1. AgAlO2 [P63/mmc], +2.4% biaxial strain in the (11-20) plane: TPSS atomic volume 11.6 Å³/atom [experimental value: unstrained AgAlO2 (P63/mmc): volume 11.09 Å³/atom (diffraction)]